Computed values

Calculations on cubic TaRuPd4 [F-43m] with GGA-PBEsol (remark: without LO-TO splitting) yield a top optical phonon of 390 cm⁻¹.
With GGA-PBEsol, we obtain for hexagonal Hf6Sb2As [P-62m] (remark: without LO-TO splitting) a top optical phonon of 277 cm⁻¹.
With PET-OMat-S (machine-learned potential), we obtain for hexagonal LuAu2 [P6/mmm] (under uniaxial strain of +3.6% in the [0001] direction) (remark: without LO-TO splitting) a top optical phonon of 154 cm⁻¹.
With MACE-MPA-0 (machine-learned potential), we obtain for tetragonal Zr2WAg [P4/mmm] (remark: without LO-TO splitting) a top optical phonon of 177 cm⁻¹.
With rVV10, we obtain for orthorhombic C8O4Te2 [Pnnm] (remark: without LO-TO splitting) a top optical phonon of 1736 cm⁻¹.
With GGA-PBEsol, we obtain for Pb4Ga4GeS12 [P-421c] (+3.6% biaxial strain in the (001) plane) (remark: without LO-TO splitting) a top optical phonon of 380 cm⁻¹.
Experimentally, InN (F-43m) has a highest zone-centre phonon of 457 cm⁻¹ (film, Raman scattering). Calculations on wurtzite indium(III) nitride [P63mc] with WC (remark: without LO-TO splitting) yield a top optical phonon of 564 cm⁻¹.
With rev-vdW-DF2, we obtain for trigonal Nb2SSeTe2 [P3m1] (remark: without LO-TO splitting) a top optical phonon of 319 cm⁻¹.